Calculated properties

Compound & Symmetry & Case & Method & Remark & Result & measured \\
\hline
sodium thallium selenide NaTlSe$_{2}$ & I4/mcm & - & HSEsol & - & cell volume per atom 25.2 Å3/atom & - \\
copper uranium oxide Cu$_{3}$UO$_{6}$ & R-3 & - & r2SCAN+U & - & site magnetic moment (max.) 0.57 μB; magnetic polarization J 0.00 T; magnetic energy difference ΔE = E$_{other}$ − E$_{FM}$ (lowest-energy other order) -17 meV per magnetic atom & - \\
intermetallic Sc$_{3}$Ti & P6$_{3}$/mmc & - & DFT (PBE) & - & cell volume per atom 22.6 Å3/atom & - \\
rubidium indium hydride Rb$_{2}$In$_{2}$H$_{3}$ & C2/m & - & hybrid DFT (HSE06) & - & calculated minimum direct band gap 0.98 eV & - \\
intermetallic Gd$_{2}$Ni$_{2}$Al & Immm & - & DFT (r2SCAN) & - & E$_{f}$ -0.46 eV atom⁻¹ & - \\
Mo$_{3}$O$_{14}$P$_{2}$ & C2 & element: Li & r2SCAN+U & - & average Li intercalation voltage 3.74 V; Li insertion capacity 91 mAh/g & - \\
ordered Cs$_{0.5}$Na$_{0.5}$VO$_{3}$ & I4/m & - & DFT (r2SCAN) & - & E$_{f}$ -2.48 eV atom⁻¹ & - \\
F$_{5}$RbTi & #4 & - & r2SCAN+U & - & magnetic moment per atom 0.00 μB/atom & - \\
cesium cobalt sulfide Cs$_{2}$Co$_{3}$S$_{4}$ & Ibam & - & r2SCAN+rVV10 & - & cell volume per atom 23.9 Å3/atom & volume 24.73 Å³/atom (diffraction) \\
titanium tantalum carbide TiTa$_{2}$C$_{3}$ & P6$_{3}$/mmc & - & DFT (r2SCAN) & - & theoretical density 11.23 g/cm3; energy relative to competing phases 82 meV atom⁻¹; E$_{coh}$ per atom 8.01 eV atom⁻¹; total density of states (TDOS) at E$_{F}$ 0.27 per eV per atom & - \\
lead manganese oxide PbMn$_{3}$O$_{4}$ & I-42m & - & r2SCAN+U & - & theoretical density 6.08 g/cm3; energy relative to competing phases 100 meV atom⁻¹ & - \\
barium cobalt orthosilicate (BaCoSiO$_{4}$) & Cc & element: O & r2SCAN+U & - & calculated energy gap E$_{g}$ of the oxygen-filled host 1.43 eV & - \\
rubidium barium tantalum selenide RbBaTaSe$_{4}$ & P2$_{1}$/m & - & DFT (PBE) & - & magnetic moment per atom 0.00 μB/atom & - \\
Ca2C3 & P21/c & - & hybrid DFT (HSE06) & - & calculated minimum direct band gap 2.25 eV & - \\
O$_{7}$P$_{2}$Te & Cc & gap: HSE06 & the Bethe-Salpeter equation (on r2SCAN's bands, from HSE06's gap) & - & energy of the lowest optically active exciton (with E$_{g}$ from HSE06) 4.35 eV & - \\
rubidium manganese fluoride Rb$_{4}$Mn$_{3}$F$_{11}$ & P4mm & - & r2SCAN+U & - & site magnetic moment (max.) 4.23 μB; magnetic polarization J 0.15 T; magnetic energy difference ΔE = E$_{other}$ − E$_{FM}$ (lowest-energy other order) -23 meV per magnetic atom & - \\
rubidium potassium indium fluoride Rb$_{2}$KInF$_{6}$ & Cc & - & DFT (r2SCAN) & - & calculated bandgap 6.17 eV & - \\
NiAs-type TiSe & P63/mmc & - & DFT (r2SCAN) & - & magnetic moment per atom 0.00 μB/atom & - \\
strontium digermanide (SrGe$_{2}$) & P4$_{2}$/mmc & - & DFT (r2SCAN) & - & cell volume per atom 25.6 Å3/atom & SrGe2 (P-3m1): volume 25.11 Å³/atom (diffraction) \\
intermetallic Ni$_{3}$Cu & R-3m & - & DFT (r2SCAN) & the magnetic order is undecided & magnetic moment per atom 0.51 μB/atom & - \\
KLi4Br5 & Cc & - & r2SCAN+rVV10 & - & magnetic moment per atom 0.00 μB/atom & - \\
potassium strontium aluminum hydride KSrAlH$_{6}$ & F-43m & - & DFT (r2SCAN) & - & E$_{f}$ -0.42 eV atom⁻¹ & - \\
chlorine monoxide (ClO) & P-1 & - & r2SCAN+D4 & - & magnetic moment per atom 0.00 μB/atom & - \\
lithium copper silicide LiCu$_{5}$Si$_{2}$ & P4/mmm & - & DFT (PBEsol) & - & E$_{f}$ -0.16 eV atom⁻¹ & - \\